How well do first-principles methods describe panichiite ((NH4)2SnCl6)?

C12: calculated: r2SCAN+rVV10 13.8 GPa | experiment: 9.5 GPa (cubic, single crystal, 292 K)
Formation energy: calculated: r2SCAN+rVV10 -0.899 eV/atom | experiment: -1237 kJ/mol, or -0.7542 eV/atom (formation enthalpy, single crystal, 298 K)
Density: calculated: r2SCAN+rVV10 2.4 g/cm³ | experiment: 2.4 g/cm³ (cubic, single crystal, 292 K)
Poisson's ratio: calculated: r2SCAN+rVV10 0.28 | experiment: 0.24 (292 K, Hill average of single-crystal elastic constants)
Bulk modulus: calculated: r2SCAN+rVV10 17 GPa | experiment: 13.6 GPa (single crystal, 292 K, from single-crystal elastic constants)
Young's modulus: calculated: r2SCAN+rVV10 18.2 GPa | experiment: 21.2 GPa (292 K, Hill average of single-crystal elastic constants)
Volume: calculated: r2SCAN+rVV10 14.36 Å³/atom | experiment: 14.99 Å³/atom (diffraction)
C44: calculated: r2SCAN+rVV10 8.6 GPa | experiment: 10.6 GPa (cubic, single crystal, 292 K)
Shear modulus: calculated: r2SCAN+rVV10 6.9 GPa | experiment: 8.5 GPa (292 K, Hill average of single-crystal elastic constants)
C11: calculated: r2SCAN+rVV10 23.6 GPa | experiment: 21.7 GPa (cubic, single crystal, 292 K)